| compound | symmetry | theory | result | observed |
|---|---|---|---|---|
| BPO4 | C2221 | r2SCAN | bulk modulus 54 GPa | BPO4 (I-4): bulk modulus 56 GPa (powder, high-pressure X-ray diffraction) |
| Sr2GeO3 | Pbca | r2SCAN | net magnetic moment 0.00 μB per atom | - |